Simulation summary

1. Th2N2Se in P-3m1: r²SCAN computed bandgap 1.68 eV
2. ThCoSn in P-62m: r2SCAN+rVV10 computed bandgap 0.00 eV
3. KSc2F7 in Cmmm: GW (G₀W₀@r2SCAN) computed bandgap 10.94 eV
4. CdGa2SeS3 in P2: HSE06+D3 computed bandgap 3.10 eV
5. ThGeO4 in I41/amd: HSE computed bandgap 5.77 eV
6. Li3Zn2SbO6 in C2/m: HSE computed bandgap 4.55 eV
7. Ra2ZnN2 in I4/mmm: HSE computed bandgap 1.06 eV
8. TiCuAl4 in P4/nmm: r²SCAN computed bandgap 0.00 eV
9. YCl3 in C2/m: HSE computed bandgap 6.02 eV
10. Be4GaAsTe4 in Imm2: HSE computed bandgap 2.38 eV
11. Cu4TiS4 in I-42m: HSE computed bandgap 2.39 eV
12. PrRhGe3 in I4mm: r²SCAN (remark: 4f levels left out) computed bandgap 0.00 eV
13. LiPb2F5 in C2/m: HSE computed bandgap 5.17 eV
14. KNa5P2 in Immm: r2SCAN+rVV10 computed bandgap 0.27 eV
15. Na3ScBr6 in C2/m: r2SCAN+rVV10 computed bandgap 3.61 eV
16. K2CdThO4 in P2/m: DD-r2SCANH with spin-orbit coupling computed bandgap 4.92 eV
17. LiRh in P-6m2: r²SCAN computed bandgap 0.00 eV; vs measured: band gap 0 eV (a metal, no gap)
18. Ba4Al2Zr2O11 in P63/mmc: r²SCAN computed bandgap 2.27 eV
19. RbInO in C2/m: HSE computed bandgap 1.17 eV
20. cubic perovskite BaZrO3: HSE computed bandgap 4.69 eV; vs measured: band gap 4.8 eV (cubic perovskite, powder, UV-visible spectroscopy)
21. K3ZnH5 in I4/mcm: HSE computed bandgap 4.81 eV
22. RbNaS in P4/nmm: r2SCAN+rVV10 computed bandgap 2.97 eV
23. Li2HgO2 in I4/mmm: HSE computed bandgap 2.08 eV
24. Pb2IBr5 in Pc: HSE computed bandgap 2.75 eV
25. TbNi2BeB5 in Imm2: r²SCAN (remark: 4f levels left out) computed bandgap 0.00 eV
26. Ag3RhCl6 in R3: r²SCAN computed bandgap 1.77 eV
27. Cd3ZnS4 in I-42m: HSE06+D3 computed bandgap 2.42 eV
28. ScGaN2 in R3m: HSE06+D3 computed bandgap 3.40 eV
29. Li3GaGeO5 in C2/m: HSE computed bandgap 5.91 eV
30. Ti3InN in Pm-3m: GGA-PBE computed bandgap 0.00 eV
31. Ba2MgSi2 in Cmcm: r²SCAN computed bandgap 0.00 eV
32. Zn2GaSe3Br in P1: HSE computed bandgap 2.81 eV